Calculated properties

Q: What does GGA-PBEsol give for HfGe<sub>2</sub>SiO<sub>8</sub> (Pm, monoclinic)?
A: The average volume per atom is 9.7 A^3/atom.

Task: estimate the GGA-PBE result for AuGaSTe (R3m, rhombohedral).
Answer: average volume per atom 26.8 A^3/atom

Q: What does MACE-MPA-0 (machine-learned potential) give for MgCdZn<sub>2</sub>O<sub>4</sub> (Pm, monoclinic)?
A: The average volume per atom is 13.4 A^3/atom.

Task: estimate the LDA result for CsPbBr<sub>2</sub>Cl (P4/mmm, tetragonal) (+2% (110) biaxial strain).
Answer: average volume per atom 37.7 A^3/atom

Q: What does GGA-PBEsol give for MgZn2O3 (Cm)?
A: The average volume per atom is 11.9 A^3/atom.

Task: estimate the PBE+U result for Sr<sub>2</sub>CoCr<sub>2</sub>O<sub>6</sub> (I4/mmm, tetragonal).
Answer: average volume per atom 12.9 A^3/atom

Q: What does PET-OMat-S (machine-learned potential) give for Ba<sub>2</sub>Hf<sub>2</sub>O<sub>5</sub>S (Pmmm, orthorhombic) (under 6 GPa pressure)?
A: The average volume per atom is 16.0 A^3/atom.

Q: What does GGA-PBEsol give for InTl<sub>3</sub>C<sub>3</sub> (P-6m2, hexagonal)?
A: The average volume per atom is 19.4 A^3/atom.

Task: estimate the GGA-PBE result for ordered InP<sub>0.5</sub>Sb<sub>0.5</sub> (R3m, rhombohedral).
Answer: average volume per atom 31.3 A^3/atom

Q: What does GGA-PBE give for ordered TaSi<sub>0.5</sub>Ge<sub>0.5</sub> (Pmm2, orthorhombic)?
A: The average volume per atom is 16.5 A^3/atom.

Q: What does GGA-PBE give for ordered NiSe<sub>0.5</sub>S<sub>0.5</sub> (P-6m2, hexagonal)?
A: The average volume per atom is 14.5 A^3/atom.

Task: estimate the GGA-PBEsol result for Ag5CuIn2 (Pm).
Answer: average volume per atom 17.1 A^3/atom

Task: estimate the SevenNet-0 (machine-learned potential) result for ordered Sc<sub>0.8</sub>In<sub>0.2</sub>N (R-3m, rhombohedral) (-1.6% (0001) biaxial strain).
Answer: average volume per atom 11.5 A^3/atom

Q: What does SevenNet-0 (machine-learned potential) give for ZrVN<sub>2</sub> (Pmmm, orthorhombic)?
A: The average volume per atom is 10.8 A^3/atom.

Q: What does GGA-PBE give for In<sub>5</sub>GaP<sub>6</sub> (P3m1, trigonal)?
A: The average volume per atom is 25.5 A^3/atom.

Task: estimate the GGA-PBE result for B20 manganese monosilicide.
Answer: average volume per atom 11.6 A^3/atom
Measurements on it find a volume of 11.82 Å³/atom (diffraction).